Calculations on a neutral vacancy on the sulfur sublattice (6-fold site) in NaCdSbS3 in C2/c, No. 15 (24-atom cell) with HLE17 yield a calculated largest energy gap near the Fermi level of 0.966 eV and a calculated energy separation between the highest filled and lowest empty states of 0.966 eV.
With DD-r2SCANH, we obtain for a neutral Cl-on-N antisite in VNCl4 in P-1 (36-atom cell) a calculated largest energy gap near the Fermi level of 3.439 eV, a calculated energy separation between the highest filled and lowest empty states of 3.439 eV, a net μ_spin per cell of 2 μ_B and a largest atomic spin magnetic moment of 1.807 μ_B.
With RS-DDH, we obtain for a neutral arsenic-on-aluminum antisite (next to 2 As and 2 P) in ordered In0.5Al0.5P0.375As0.625 in Cm, No. 8 (32-atom cell) a calculated largest energy gap near the Fermi level of 0.731 eV and a calculated energy separation between the highest filled and lowest empty states of 0.731 eV.
Calculations on lead-site tin (site 2 of 4) in ordered PbS0.125Te0.875 in P-1, No. 2 (1 in 16) with BLYP (remark: doubtful: the cells may differ in a second way, such as a distortion that only some of them made, so their differences needn't come from the stated change) yield a calculated largest energy gap near the Fermi level of 0.732 eV and a calculated energy separation between the highest filled and lowest empty states of 0.732 eV.
With DFT-HSE06, we obtain for zinc-site aluminum (next to 3 S and 1 Se) in ordered ZnS0.5Se0.25Te0.25 in Pm, No. 6 (under -2.4% of biaxial strain in the (001) plane ({10-10} on the underlying hexagonal axes), 12.5% Al) a calculated largest energy gap near the Fermi level of 1.059 eV and a calculated energy separation between the highest filled and lowest empty states of 0.000 eV.
Calculations on a neutral scandium-on-aluminum antisite (site 1 of 2) in ordered Sc0.375In0.375Al0.25N in P3m1, No. 156 (32-atom cell) with DFT-PBEsol yield a calculated largest energy gap near the Fermi level of 1.796 eV and a calculated energy separation between the highest filled and lowest empty states of 1.796 eV.
Calculations on S substituting for O (site 1 of 3) in ScMnO3 in P21/c (1 in 24) with DFT-HSE06 (remark: not the ground state) yield a calculated largest energy gap near the Fermi level of 2.414 eV, a calculated energy separation between the highest filled and lowest empty states of 2.414 eV, a net μ_spin per cell of 32 μ_B and a largest atomic spin magnetic moment of 3.509 μ_B.
With DFT-r2SCAN, we obtain for sulfur-site selenium (next to 3 Bi) in Ge2Bi2S2Te3 in R3m, No. 160 (1 in 8) a calculated largest energy gap near the Fermi level of 0.653 eV and a calculated energy separation between the highest filled and lowest empty states of 0.653 eV.
Calculations on iodine-site tellurium (site 2 of 2) in K2ScTlI6 in R3, No. 146 (1 in 24) with r2SCAN+D3(BJ)-ATM yield a calculated largest energy gap near the Fermi level of 1.327 eV and a calculated energy separation between the highest filled and lowest empty states of 0.841 eV.
Calculations on phosphorus-site germanium in CaZn2P2 in P-3m1, No. 164 (1 in 12) with DFT-r2SCAN yield a calculated largest energy gap near the Fermi level of 0.843 eV and a calculated energy separation between the highest filled and lowest empty states of 0.000 eV.
With DFT-HSE06, we obtain for chalcopyrite MgSiAs2 a calculated largest energy gap near the Fermi level of 1.805 eV and a calculated energy separation between the highest filled and lowest empty states of 1.805 eV. Experiment gives it a band gap of 1.83 eV.
Calculations on Mg2CrCo3S8 in R-3m, No. 166 with vdW-DF-cx (remark: not the ground state) yield a calculated largest energy gap near the Fermi level of 0.423 eV and a calculated energy separation between the highest filled and lowest empty states of 0.423 eV.
Calculations on FrSrF3 in Pm-3m, No. 221 with DFT-HSE06 yield a calculated largest energy gap near the Fermi level of 8.037 eV and a calculated energy separation between the highest filled and lowest empty states of 8.037 eV.
With DFT-HSE06, we obtain for arsenic-site tellurium (site 4 of 4) in ordered Ga0.6Al0.4P0.2As0.8 in P1, No. 1 (1 in 12) a calculated largest energy gap near the Fermi level of 1.910 eV and a calculated energy separation between the highest filled and lowest empty states of 0.000 eV.
Calculations on vanadium-site arsenic in high-pressure δ-V2O5 (1 in 8) with DFT-r2SCAN yield a calculated largest energy gap near the Fermi level of 1.868 eV and a calculated energy separation between the highest filled and lowest empty states of 1.868 eV. In the lab, undoped V2O5 (Pmmn) shows a band gap of 2.2 eV (indirect).
Calculations on SbAsTe3 in C2/m, No. 12 with HSE06+D3(BJ) yield a calculated largest energy gap near the Fermi level of 0.484 eV and a calculated energy separation between the highest filled and lowest empty states of 0.484 eV.